First-principles data

Compound; Symmetry; System; Theory; Remark; Result; observed
TiC₂; P6/mmm, hexagonal; -; DFT (PBE); -; "N(E) within ~0.2 eV of EF 0.325 states/eV per atom; mean Fermi speed 5.107 10⁵ m/s"; -
alpha′-Ag₃In; -; -0.5% equibiaxial strain in (001); PBEsol+D3(BJ); doubtful; N(E) within ~0.2 eV of EF 0.278 states/eV per atom; -
ScNi2In; Fm-3m; -; SCAN; -; "N(E) within ~0.2 eV of EF 0.582 states/eV per atom; mean Fermi speed 5.132 10⁵ m/s"; -
ZrTaB₂; P4/mmm, tetragonal; same cell size and shape as ZrTaC₂; PW91; -; "N(E) within ~0.2 eV of EF 0.293 states/eV per atom; mean Fermi speed 8.091 10⁵ m/s"; -
Nb4Ru2CN; P-3m1; -; DFT (r2SCAN); -; "N(E) within ~0.2 eV of EF 0.663 states/eV per atom; Hill-averaged shear modulus GH 81.59 GPa; Hill-averaged Young's modulus 221.2 GPa; elastic stiffness coefficient c11 382.1 GPa; elastic stiffness coefficient c12 197.8 GPa; elastic stiffness coefficient c13 170.4 GPa"; -
MoB; P-6m2, hexagonal; -; WC; -; "N(E) within ~0.2 eV of EF 0.909 states/eV per atom; mean Fermi speed 4.234 10⁵ m/s"; -
rhombohedral Sb; R-3m; at 0.5 GPa; DFT (PBEsol); doubtful; "N(E) within ~0.2 eV of EF 0.074 states/eV per atom; intraband plasma frequency ωp (isotropic average) 2.563 eV; directionally averaged resistivity–mean free path product 70.32 10⁻¹⁶ Ω m²; basal-plane resistivity scaling figure of merit (ρ0λ) 59.33 10⁻¹⁶ Ω m²; product of resistivity and electron mean free path along the c direction 111.7 10⁻¹⁶ Ω m²"; -
fcc Al; -; -; DFT (PBE); -; "N(E) within ~0.2 eV of EF 0.388 states/eV per atom; mean Fermi speed 14.99 10⁵ m/s; Hill-averaged shear modulus GH 32.40 GPa; Hill-averaged Young's modulus 85.45 GPa; elastic stiffness coefficient c11 115.3 GPa; elastic stiffness coefficient c12 60.24 GPa"; shear modulus = 26 GPa (fcc), Young's modulus = 70.3 GPa (293 K), C11 = 106.8 GPa (single crystal, 300 K), C12 = 62 GPa (fcc, single crystal, 298 K)